Simulation summary

compound  symmetry  system  method  remark  result  lab value
Ir4ZnSn7  Amm2  middle pair  r2SCAN+SOC  -  density of states within about 0.4 eV of the Fermi energy 0.484 states/eV per atom  -
SrIrZnO<sub>5</sub>  No. 15  V<sub>Zn</sub>[0] center, 32-atom supercell  r²SCAN  -  density of states within about 0.4 eV of the Fermi energy 0.288 states/eV per atom; spin polarization near E<sub>F</sub> 61.53 %; total spin magnetic moment of the cell 9.993 μB; largest single-site spin moment (m<sub>max</sub>) 1.003 μB  -
Cu6InGa  P-6m2  Pd substituting for Cu (site 1 of 2), 1 in 36  GGA-PBEsol  -  density of states within about 0.4 eV of the Fermi energy 0.300 states/eV per atom  -
Ni<sub>3</sub>AuIn<sub>8</sub>  No. 72  -  r2SCAN+rVV10  -  density of states within about 0.4 eV of the Fermi energy 0.448 states/eV per atom  -
TaNbWAl9  Fmm2  neutral W-on-Al antisite (next to 8 Al, 2 Nb and 2 Ta), 36-atom cell  HSEsol  -  density of states within about 0.4 eV of the Fermi energy 0.293 states/eV per atom  -
Mn5Si3-type Y<sub>5</sub>Si<sub>3</sub>  -  Ti<sub>Si</sub> center, 1/12 substitution  r²SCAN  -  density of states within about 0.4 eV of the Fermi energy 0.587 states/eV per atom; spin polarization near E<sub>F</sub> -0.59 %; total spin magnetic moment of the cell 6.25 μB  -
MgTi<sub>2</sub>O<sub>4</sub>  No. 141  -  r²SCAN  -  density of states within about 0.4 eV of the Fermi energy 0.444 states/eV per atom; spin polarization near E<sub>F</sub> 76.64 %; largest single-site spin moment (m<sub>max</sub>) 0.703 μB  -
Sb<sub>2</sub>AsSe<sub>2</sub>  No. 12  P<sub>Sb</sub> center (3-fold site), 1/12 substitution  rVV10  -  density of states within about 0.4 eV of the Fermi energy 0.100 states/eV per atom  -
Mo<sub>5</sub>Ag<sub>2</sub>  No. 139  In<sub>Ag</sub> center, 1/10 substitution  GGA-PBEsol  -  density of states within about 0.4 eV of the Fermi energy 0.773 states/eV per atom  -
CoAl5  I4/mcm  neutral Co vacancy, 24-atom cell  HLE17  -  density of states within about 0.4 eV of the Fermi energy 0.356 states/eV per atom  -
Mo<sub>12</sub>PtSi<sub>3</sub>  No. 47  V<sub>Mo</sub>[0] center (site 5 of 5), 32-atom supercell  r2SCAN+SOC  -  density of states within about 0.4 eV of the Fermi energy 0.583 states/eV per atom  -
Mg<sub>2</sub>Rh<sub>5</sub>AlB<sub>2</sub>  No. 127  -  LDA  -  density of states within about 0.4 eV of the Fermi energy 0.287 states/eV per atom  -
Zr<sub>2</sub>PtNi  No. 31  -  GGA-PBEsol  -  density of states within about 0.4 eV of the Fermi energy 0.816 states/eV per atom; Voigt–Reuss–Hill shear modulus 42.08 GPa; Young's modulus (Voigt–Reuss–Hill average) 116.3 GPa; largest normal-mode wavenumber at the simulation cell's Brillouin-zone center 216.7 cm^-1; polycrystalline Poisson's ratio ν (Hill average) 0.382; speed of sound (longitudinal, polycrystalline) 4.618 km s⁻¹  -
BaAg<sub>2</sub>Al<sub>2</sub>  No. 139  V<sub>Ag</sub>[0] center, 25-atom supercell  LDA  -  density of states within about 0.4 eV of the Fermi energy 0.561 states/eV per atom  -
YFe<sub>4</sub>Ge<sub>2</sub>  No. 136  -  r²SCAN  -  density of states within about 0.4 eV of the Fermi energy 0.667 states/eV per atom; spin polarization near E<sub>F</sub> -22.02 %; largest single-site spin moment (m<sub>max</sub>) 2.397 μB  YFe4Ge2 (Pnnm): ordered moment 0.63 μB (polycrystal, for Fe, 1.5 K, neutron powder diffraction)
Ti5Nb3CN7  Cm  -  r2SCAN+SOC  -  density of states within about 0.4 eV of the Fermi energy 0.401 states/eV per atom  -
PdZrWSe<sub>6</sub>  -  V<sub>Se</sub>[0] center (site 2 of 6) in a sheet, 27-atom supercell  HSE  -  density of states within about 0.4 eV of the Fermi energy 0.068 states/eV per atom  -
HfNb<sub>2</sub>P  No. 63  Ti<sub>Hf</sub> center, 1/6 substitution  r²SCAN  -  density of states within about 0.4 eV of the Fermi energy 0.478 states/eV per atom  -
MnRu4Ge3  I4/mmm  Sb substituting for Ge (14-fold site), 1 in 12  GGA-PBEsol  -  density of states within about 0.4 eV of the Fermi energy 0.475 states/eV per atom; total spin magnetic moment of the cell 0.053 μB; largest single-site spin moment (m<sub>max</sub>) 3.188 μB  -
MnCo4Ga3  R-3m  Ru substituting for Co (8-fold site), 1 in 16  GGA-PBEsol  doubtful: the average over energy may be far from the value at the Fermi level itself, and can even change the other way  density of states within about 0.4 eV of the Fermi energy 0.618 states/eV per atom; spin polarization near E<sub>F</sub> 30.66 %  -
CrPd3Au2  P2/m  Fe substituting for Cr, 1 in 4  HSE  -  density of states within about 0.4 eV of the Fermi energy 0.321 states/eV per atom; spin polarization near E<sub>F</sub> -18.63 %; total spin magnetic moment of the cell 0.157 μB; largest single-site spin moment (m<sub>max</sub>) 3.729 μB  -
IrGe<sub>4</sub>  No. 152  Zn<sub>Ir</sub> center, 1/6 substitution  HSE  -  density of states within about 0.4 eV of the Fermi energy 0.226 states/eV per atom  -
In<sub>6</sub>GaN<sub>2</sub>As<sub>5</sub>  No. 8  Cd<sub>In</sub> center (site 2 of 6), 1/18 substitution  BEEF-vdW  -  density of states within about 0.4 eV of the Fermi energy 0.149 states/eV per atom  -
Ti<sub>3</sub>MoN<sub>2</sub>  No. 12  -  HSE  -  density of states within about 0.4 eV of the Fermi energy 0.374 states/eV per atom  -